SiGe (Cm), at 1.5 GPa by PBEsol0 → calculated band gap 1.6 eV [lab value: Si0.5Ge0.5 (alloy, amorphous): optical gap 1.45 eV (film, hydrogenated a-Si,Ge:H, about 50 at.% Ge, glow discharge, Tauc plot)]
Mn2FeTe3 (R-3c), +3% biaxial strain in the (0001) plane by DFT (PBE) → net magnetic moment 1.6 μB per atom
body-centered cubic Li by AM05 → density of states within about 0.2 eV of the Fermi level 0.481 states/eV per atom, mean Fermi velocity 8.409 10⁵ m/s
AgCrS2 (R3m), -3% biaxial strain in the (0001) plane by PET-OMat-S (machine-learned potential) → volume 18 Å³ per atom [lab value: unstrained AgCrS2 (R3m): volume 18.11 Å³/atom (diffraction)]
Ca3CrFeO6 (R-3c) by PBE+U → volume 12 Å³ per atom
Sr3VIr2O9 (P6_3/mmc) by PBE+U → formation energy -2.3 eV per atom
SrCaPt3O8 (R3m) by revPBE → hole mass (harmonic mean over directions) 2.538 m_e
MgLa6In (P4/mmm) by optB88-vdW (remark: doubtful: it includes the strain energy of another functional's geometry) → formation energy -0.2 eV per atom
SnSi3O8 (C2/m), -0.5% biaxial strain in the (100) plane by WC → hole mass (harmonic mean over directions) 1.356 m_e, energy relative to the unstrained cell 0.692 meV/atom, mean in-plane stress, positive in tension -2.409 GPa
ScLiSn (F-43m) by DFT (PBE) → elastic constant C44 38.81 GPa, Poisson's ratio (Hill average) 0.245, longitudinal speed of sound in a polycrystal 4.622 km/s, transverse speed of sound in a polycrystal 2.684 km/s, elastic Debye temperature 320.8 K
La4HfTi3O14 (R-3m) by r2SCAN meta-GGA → calculated smallest direct gap 3.495 eV
MoIr3 (Pm-3m) by MACE-MPA-0 (machine-learned potential) → volume 15 Å³ per atom [lab value: MoIr3 (P63/mmc): volume 14.29 Å³/atom (diffraction)]